r2SCAN+rVV10 run on γ-germanium telluride (Pnma, No. 62), at 4 GPa finished: lattice parameter a = 11.63 Å, lattice parameter b = 4.112 Å, lattice parameter c = 4.112 Å, ρ = 6.762 g/cm^3, avg. NN distance r_NN = 2.908 Å, distance from germanium to the closest atom in its first coordination shell = 2.908 Å [experimental value: GeTe (R3m) at ambient pressure: density = 6.2 g/cm³]
r²SCAN run on As2 Ba1 Mn1 O2 Sr1 Zn2 (I4mm, No. 107), -0.5% biaxial strain in the (001) plane finished: lattice parameter a = 4.159 Å, lattice parameter c = 19.21 Å, ρ = 5.921 g/cm^3, avg. NN distance r_NN = 2.427 Å, distance from strontium to the closest atom in its first coordination shell = 2.617 Å, maximum distance from Sr to its first-shell neighbors = 2.617 Å
r²SCAN run on Ta2Ru4CoNi (P4/mmm), -3% uniaxial strain along [001] finished: lattice parameter a = 3.865 Å, lattice parameter c = 7.307 Å, ρ = 13.44 g/cm^3, avg. NN distance r_NN = 2.659 Å, distance from cobalt to the closest atom in its first coordination shell = 2.659 Å, maximum distance from Co to its first-shell neighbors = 2.733 Å
GGA-PBEsol run on ordered Co₃Al₀.₅Ga₀.₅ (P4/mmm, No. 123), +0.75% biaxial strain in the (110) plane finished: lattice parameter a = 3.617 Å, lattice parameter c = 6.739 Å, ρ = 8.485 g/cm^3, avg. NN distance r_NN = 2.471 Å, distance from gallium to the closest atom in its first coordination shell = 2.471 Å, maximum distance from Ga to its first-shell neighbors = 2.577 Å
HSE run on RbIBr₂ (rubidium dibromoiodide) (R3̄m, No. 166) finished: lattice parameter a = 5.620 Å, lattice parameter c = 24.43 Å, ρ = 2.775 g/cm^3, avg. NN distance r_NN = 2.909 Å, distance from iodine to the closest atom in its first coordination shell = 2.705 Å, maximum distance from I to its first-shell neighbors = 2.705 Å [experimental value: RbIBr2 (phase not stated): density = 3.84 g/cm³]
HSE run on Cd2 O8 Zr3 (C2/m, No. 12), +1.5% biaxial strain in the (010) plane finished: lattice parameter a = 10.86 Å, lattice parameter b = 6.384 Å, lattice parameter c = 5.612 Å, ρ = 5.503 g/cm^3, avg. NN distance r_NN = 2.107 Å, distance from oxygen to the closest atom in its first coordination shell = 2.050 Å
HSE run on triclinic silver dimolybdate, -1% biaxial strain in the (100) plane finished: lattice parameter a = 6.065 Å, lattice parameter b = 7.657 Å, lattice parameter c = 7.619 Å, ρ = 5.511 g/cm^3, avg. NN distance r_NN = 1.859 Å, distance from oxygen to the closest atom in its first coordination shell = 1.694 Å [experimental value: Ag2Mo2O7 (P-1): a = 6.095, b = 7.501, c = 7.681 Å (single crystal, single-crystal XRD, on the paper's own axes)]
GGA-PBEsol run on Mg5 Pb1 S1 Se5 (R3, No. 146) finished: lattice parameter a = 7.501 Å, lattice parameter c = 19.96 Å, ρ = 3.870 g/cm^3, avg. NN distance r_NN = 2.561 Å